We ran WC on tetragonal CaCuOSe (P4/nmm, no. 129) and found that its density of states within about 0.2 eV of the Fermi level is 0.878 states/eV per atom.
We ran DFT (PBEsol) on HfNb3C3Si (R3m) and found that its formation energy is -0.67 eV per atom.
We ran WC on cubic Ni₇Mg (Fm3̄m, no. 225) ((001) biaxial strain, ε = -0.5%) (remark: doubtful) and found that its net magnetic moment is 0.40 μB per atom.
When cubic KHgBr₃ (Pm3̄m, no. 221) is calculated with PET-MAD-S 1.6 (machine-learned potential), the shear modulus (Hill average) is 11.37 GPa, the Young's modulus (Hill average) is 30.04 GPa, the elastic constant C11 is 49.56 GPa, the elastic constant C12 is 17.11 GPa, the elastic constant C44 is 8.94 GPa and the Poisson's ratio (Hill average) is 0.321.
When trigonal Ga₃NAs₂ (P3m1, no. 156) is calculated with PET-MAD-S 1.6 (machine-learned potential), the formation energy is -0.20 eV per atom.
We ran HSE06 hybrid DFT on GdFeGe2 (Cmcm) (remark: doubtful: it relaxed to a cell whose proportions differ from the given one's by over 8%) and found that its calculated band gap is 0.00 eV.
When Be2CdTe3 (I4/mmm) is calculated with r2SCAN meta-GGA, the density of states within about 0.2 eV of the Fermi level is 0.291 states/eV per atom.
When cubic Y₃SiN (Pm3̄m, no. 221) is calculated with r2SCAN meta-GGA (remark: doubtful: two programs disagree under PBEsol), the density of states within about 0.2 eV of the Fermi level is 0.531 states/eV per atom.
We ran HSEsol on cubic Ag₃PS₄ (P4̄3m, no. 215) and found that its calculated smallest direct gap is 1.835 eV. As measured, Ag3PS4 (Pmn21) has an optical gap of 2.43 eV (at room temperature, by diffuse reflectance).
When triclinic C₇H₈P₂O₂ (P1̄, no. 2) is calculated with DFT-LDA, the hole mass (harmonic mean over directions) is 0.755 m_e.
When trigonal Ta₂Re₇ (P3̄m1, no. 164) is calculated with optB88-vdW, the density of states within about 0.2 eV of the Fermi level is 0.801 states/eV per atom.
When cubic Nb₆AlSnC₂ (Fm3̄m, no. 225) is calculated with DFT (PBEsol), the formation energy is -0.22 eV per atom.
We ran DFT-LDA on orthorhombic Co₇Pt (Fmm2, no. 42) (at the lattice parameters of Ru₇Pt) and found that its density of states within about 0.2 eV of the Fermi level is 1.102 states/eV per atom, its spin polarisation near the Fermi level is -67.74 % and its largest spin moment on one atom is 1.817 μB.
We ran PET-OMat-S (machine-learned potential) on orthorhombic ZnSiO₃ (Ibam, no. 72) (+1% strain applied along the [001] axis) and found that its energy relative to the unstrained cell is 0.763 meV/atom and its uniaxial stress, positive in tension is 1.717 GPa.
We ran rSCAN on monoclinic Ga₂Al₃P₅ (Cm, no. 8) (-1.5% strain applied along the [100] axis) and found that its volume is 20.3 Å³ per atom.
When orthorhombic Li₃Ag₂Cu (Amm2, no. 38) ((001) biaxial strain, ε = -2%) is calculated with HSE06 hybrid DFT, the calculated band gap is 0.00 eV.
We ran r2SCAN meta-GGA on ZrNiGe (Pnma) and found that its density of states within about 0.4 eV of the Fermi level is 0.431 states/eV per atom.
We ran DFT (PBEsol) on tetragonal CsTlVF₂Br₄ (I4̄m2, no. 119) and found that its net magnetic moment is 0.11 μB per atom.
When tetragonal MnCuCo₄Sn₂ (P4/mmm, no. 123) (biaxially strained by +1.5% in the (001) plane, cell otherwise fixed) is calculated with HSE06 hybrid DFT (remark: doubtful: it relaxed to a cell whose proportions differ from the given one's by over 8%), the density of states within about 0.4 eV of the Fermi level is 0.308 states/eV per atom, the spin polarisation near the Fermi level is -26.89 %, the largest spin moment on one atom is 4.096 μB, the energy relative to the unstrained cell is 3.366 meV/atom and the mean in-plane stress, positive in tension is 2.774 GPa.
We ran HSE06 hybrid DFT on Pd2AgSn (P4/mmm) (on the lattice of Pd2CuSn) and found that its elastic constant C13 is 191.4 GPa, its elastic constant C33 is 253.1 GPa, its elastic constant C44 is 84.11 GPa, its Poisson's ratio (Hill average) is 0.373, its longitudinal speed of sound in a polycrystal is 4.928 km/s and its transverse speed of sound in a polycrystal is 2.221 km/s.
When tetragonal Rh₈Ge (I4/mmm, no. 139) ((110) biaxial strain, ε = -3%) is calculated with CHGNet 0.3.0 (machine-learned potential), the energy relative to the unstrained cell is 13.35 meV/atom and the mean in-plane stress, positive in tension is -5.251 GPa.
When AuCu3-type NpGa₃ is calculated with HSE06 hybrid DFT, the largest spin moment on one atom is 3.357 μB. Measurements on it find an ordered moment of 1.5 μB (for Np, Mössbauer spectroscopy).
When trigonal Ge₂STe₃ (P3̄m1, no. 164) (at the lattice parameters of Hf₂STe₃) is calculated with DFT-LDA, the density of states within about 0.4 eV of the Fermi level is 0.640 states/eV per atom.
When rhombohedral In₂Ga₃Al₂P₇ (R3m, no. 160) (under uniaxial strain of +1.5% in the [11̄00] direction, other dimensions fixed) is calculated with MACE-MPA-0 (machine-learned potential), the energy relative to the unstrained cell is 2.096 meV/atom and the uniaxial stress, positive in tension is 1.977 GPa.